First-principles data

Task: estimate the r2SCAN result for Al2NP(11-20) in R-3m (slab thickness = 6.3 Å).
Answer: vacuum work function 4.39 eV

Q: What does PBE+rVV10L give for CoNiSi4(110) in C2/m (slab thickness = 10.8 Å)?
A: The vacuum work function is 5.06 eV.

Q: What does HSE06 give for the (0001) surface of hexagonal LaCl3 in P63/m (4.4 Å film)?
A: The calculated direct band gap is 6.543 eV.
In experiments on bulk LaCl3 (P63/m), the band gap is 7.0 eV.

Q: What does HSE06 give for the Va_K^{×} defect (next to 8 K) in cubic K3Sb (32-site supercell)?
A: The calculated widest band gap in the vicinity of the Fermi level is 1.260 eV, the calculated gap between the highest occupied and lowest unoccupied levels is 0.204 eV, the total spin magnetic moment of the cell is 1 μ_B and the largest atomic spin magnetic moment is 0.069 μ_B.
Measurements on K3Sb (cubic, Fm-3m) find a band gap of 1.4 eV (p-type photocathode).

Task: estimate the WC result for CaSnPb2 in P4/mmm.
Answer: average DOS within approximately ±0.4 eV of the Fermi level 0.451 states/eV per atom

Q: What does PBEsol give for ordered Mg0.75Zn0.25Cl2 in P1 (remark: doubtful)?
A: The mh* (harmonic average over directions) is 1.867 m_e.

Task: estimate the PBE result for InGa2Al3N6 in P3m1.
Answer: a 3.223 Å and c 15.81 Å

Task: estimate the r2SCAN result for a neutral S vacancy in Pb5S2Se3 in C2/m (30-atom cell, from the pure elements) (remark: doubtful).
Answer: formation energy 2.30 eV